Compound & Space group & Functional & Remark & Result & observed \\
\hline
monoclinic Fe4Al13 & - & DFT (r2SCAN) & the magnetic order is undecided & maximum local magnetic moment 0.99 Bohr magnetons; magnetisation μ_0M 0.00 T; absolute value of the spin polarization at E_F 0.00 %; energy of the lowest non-ferromagnetic order relative to the ferromagnetic state -2 meV per magnetic atom & - \\
potassium ferrate & #62 & r2SCAN+U & the magnetic order is undecided & maximum local magnetic moment 1.42 Bohr magnetons; magnetisation μ_0M 0.00 T; energy of the lowest non-ferromagnetic order relative to the ferromagnetic state -1 meV per magnetic atom & - \\
TiTa3 & #225 & DFT (r2SCAN) & - & maximum local magnetic moment 0.74 Bohr magnetons; magnetisation μ_0M 0.19 T; absolute value of the spin polarization at E_F 3 %; energy of the lowest non-ferromagnetic order relative to the ferromagnetic state 30 meV per magnetic atom & - \\
double perovskite LiLa2OsO6 & - & DFT (r2SCAN) & - & maximum local magnetic moment 1.33 Bohr magnetons; magnetisation μ_0M 0.00 T; energy of the lowest non-ferromagnetic order relative to the ferromagnetic state -22 meV per magnetic atom & ordered moment = 1.81 μB (for Os, at 3.5 K, by neutron diffraction, on a powder) \\